{"formula": "AgCl6NaSn2", "sg": "#146", "xc": "PBEsol", "elastic-constant Debye temperature T_D [K]": 95.61}
{"formula": "HfTe", "sg": "I41md", "xc": "PET-OMat-S (machine-learned potential)", "enthalpy of formation [eV per atom]": -0.64}
{"formula": "AgAl2CaGa", "sg": "#107", "xc": "PET-OMat-S (machine-learned potential)", "bulk modulus [GPa]": 64}
{"formula": "HfMg2N4Ti", "sg": "#10", "case": "+1.5% [001] uniaxial strain, lateral dimensions fixed", "xc": "B3PW91", "calculated energy band gap [eV]": 2.02}
{"formula": "xenotime yttrium phosphate", "xc": "r2SCAN", "enthalpy of formation [eV per atom]": -3.36}
{"formula": "Ga3In2As4Sb", "sg": "Imm2", "xc": "PBEsol", "enthalpy of formation [eV per atom]": -0.20}
{"formula": "BiS3Sb", "sg": "#11", "xc": "PBEsol", "volume [Å³/atom]": 24.6}
{"formula": "AuIn", "sg": "#221", "xc": "optB88-vdW", "remark": "without LO-TO splitting", "highest phonon wavenumber at q = 0 (without LO–TO splitting) [cm⁻¹]": 71}
{"formula": "CdHg3STe3", "sg": "#160", "xc": "Stillinger-Weber (force field)", "bulk modulus [GPa]": 47}
{"formula": "La4Se3Sn", "sg": "#139", "case": "+1.6% strain applied along the [100] axis", "xc": "PBEsol", "volume [Å³/atom]": 29.4}
{"formula": "Cl4Li2Mg", "sg": "#65", "xc": "HSE06", "remark": "doubtful", "orientationally averaged effective hole mass (harmonic average) [mₑ]": 1.651}
{"formula": "carbon", "sg": "#166", "case": "+2.4% strain applied along the [0001] axis", "xc": "vdW-DF-C09", "volume [Å³/atom]": 8.9, "experiment": "unstrained C (Fd-3m): volume = 5.67 Å³/atom (303 K, diffraction)"}
{"formula": "CNbRuV", "sg": "#187", "xc": "PBEsol", "remark": "without LO-TO splitting", "highest phonon wavenumber at q = 0 (without LO–TO splitting) [cm⁻¹]": 674}
{"formula": "Pb4SnS4Se", "sg": "R-3m", "case": "+1% biaxial strain in the (0001) plane", "xc": "GAM", "remark": "without LO-TO splitting", "highest phonon wavenumber at q = 0 (without LO–TO splitting) [cm⁻¹]": 211}
{"formula": "NbWTiC3", "sg": "P3m1", "case": "on the lattice of NbWSiC3", "xc": "HSE06", "density of states within about 0.2 eV of the Fermi energy [states/eV per atom]": 0.277}
{"formula": "HfSe4W", "sg": "#12", "xc": "rVV10", "enthalpy of formation [eV per atom]": -0.68}
{"formula": "Mo5Nb3", "sg": "#38", "xc": "PET-OMat-S (machine-learned potential)", "remark": "without LO-TO splitting", "highest phonon wavenumber at q = 0 (without LO–TO splitting) [cm⁻¹]": 255}
{"formula": "TaTi2W3", "sg": "P4/mmm", "xc": "PBEsol", "bulk modulus [GPa]": 221}
{"formula": "TiHfNiAu", "sg": "P4mm", "xc": "r2SCAN", "density of states within about 0.2 eV of the Fermi energy [states/eV per atom]": 0.639, "avg. Fermi velocity v_F [10⁵ m/s]": 3.390, "Drude plasma energy ħω_p averaged over directions [eV]": 3.914, "ω_p (basal plane) [eV]": 4.187, "c-axis unscreened plasma energy [eV]": 3.301, "ρ × λ (directional average) [10⁻¹⁶ Ω m²]": 13.16}
{"formula": "Ba2BrCIN2", "sg": "#8", "xc": "SCAN", "orientationally averaged effective hole mass (harmonic average) [mₑ]": 1.618}
{"formula": "Cd3HgSe2Te2", "sg": "#35", "xc": "r2SCAN", "bulk modulus [GPa]": 45}
{"formula": "BrF2IRb2", "sg": "#63", "xc": "HISS", "orientationally averaged effective hole mass (harmonic average) [mₑ]": 1.511, "Voigt–Reuss–Hill shear modulus [GPa]": 5.69, "E_VRH [GPa]": 15.27, "highest Gamma-point phonon wavenumber of the calculated cell [cm⁻¹]": 264.9, "alloy formation enthalpy from the I4/mmm parent compounds RbBrF and RbIF [meV per atom]": -18.51, "Poisson's ratio (Voigt–Reuss–Hill average)": 0.342}
{"formula": "Au8TaW", "sg": "#65", "xc": "PET-OMAD-S (machine-learned potential)", "volume [Å³/atom]": 16.7}
{"formula": "Cu4MgS3Te2", "sg": "#160", "xc": "r2SCAN", "enthalpy of formation [eV per atom]": -0.29}